DFT results

DFT (LDA) gives a Pb-for-Bi substitution (PbBi) in BiTeO3I (P21/c) (on 1 of 4 sublattice sites) a calculated widest band gap in the vicinity of the Fermi level of 2.217 eV and a calculated highest occupied to lowest unoccupied eigenvalue gap of 0.000 eV.
M08-SO predicts that ordered Zr0.75Ti0.25O2 (P-43m) has a calculated widest band gap in the vicinity of the Fermi level of 8.542 eV and a calculated highest occupied to lowest unoccupied eigenvalue gap of 8.542 eV.
DFT-r2SCAN predicts that a P-for-Sb substitution (PSb) (next to 3 Cd and 1 Sb) in Cd3Tl2Sb3 (P-1) (on 1 of 12 sublattice sites) has a calculated widest band gap in the vicinity of the Fermi level of 0.230 eV and a calculated highest occupied to lowest unoccupied eigenvalue gap of 0.230 eV.
DFT (LDA) gives neutral interstitial S (S(i)) in MgZn2S3 (I-4m2) (30 atoms/cell) a calculated widest band gap in the vicinity of the Fermi level of 2.251 eV and a calculated highest occupied to lowest unoccupied eigenvalue gap of 2.251 eV.
Experimentally, undoped GeO2 (rutile, P42/mnm) has a band gap of 4.6 eV. DFT-HSE06 predicts that a Rh-for-Ge substitution (RhGe) in rutile GeO2 (on 1 of 8 sublattice sites) (remark: doubtful) has a calculated widest band gap in the vicinity of the Fermi level of 1.630 eV.
DFT-r2SCAN predicts that a S-for-O substitution (SO) (6-fold site) in Ac2O3 (P-3m1) (on 1 of 27 sublattice sites) has a calculated widest band gap in the vicinity of the Fermi level of 3.925 eV and a calculated highest occupied to lowest unoccupied eigenvalue gap of 3.925 eV.
WC gives a K-for-Cs substitution (KCs) in Cs2SnF6 (Fm-3m) (12.5% K-doped) a calculated widest band gap in the vicinity of the Fermi level of 5.793 eV and a calculated highest occupied to lowest unoccupied eigenvalue gap of 5.793 eV.
HSE12 gives a F-for-O substitution (FO) (next to 1 Al and 1 Si) in Ca3Al3Si2SbO14 (P321) (on 1 of 42 sublattice sites) a calculated widest band gap in the vicinity of the Fermi level of 3.605 eV, a calculated highest occupied to lowest unoccupied eigenvalue gap of 1.871 eV, a net spin magnetic moment per cell of 1 μ_B and a maximum atom-resolved spin moment of 0.384 μ_B.
In the lab, undoped In2Ge2O7 (C2/m) shows a band gap of 4.43 eV. DFT-HSE06 predicts that a Li-for-Ge substitution (LiGe) in thortveitite-type In2Ge2O7 (on 1 of 6 sublattice sites) has a calculated widest band gap in the vicinity of the Fermi level of 1.390 eV, a calculated highest occupied to lowest unoccupied eigenvalue gap of 1.390 eV, a net spin magnetic moment per cell of 3 μ_B and a maximum atom-resolved spin moment of 0.854 μ_B.
Measurements on Fe3Al2Si3 (P-1) find a band gap of 0.18 eV (polycrystal, Arrhenius plot of resistivity). DFT-HSE06 predicts that Fe3Al2Si3 (P-1) has a calculated widest band gap in the vicinity of the Fermi level of 0.989 eV and a calculated highest occupied to lowest unoccupied eigenvalue gap of 0.989 eV.
DFT-HSE06 predicts that a Mn-for-Fe substitution (MnFe) in Mg2FeTaO6 (R3) (on 1 of 4 sublattice sites) (remark: not the ground state; doubtful: the cell isn't fully relaxed) has a calculated widest band gap in the vicinity of the Fermi level of 2.454 eV, a calculated highest occupied to lowest unoccupied eigenvalue gap of 2.454 eV, a net spin magnetic moment per cell of 19 μ_B and a maximum atom-resolved spin moment of 4.127 μ_B.
DFT (LDA) predicts that a neutral I vacancy (VI) in Y2CI2 (P-3m1) (45 atoms/cell) has a calculated widest band gap in the vicinity of the Fermi level of 0.483 eV and a calculated highest occupied to lowest unoccupied eigenvalue gap of 0.000 eV.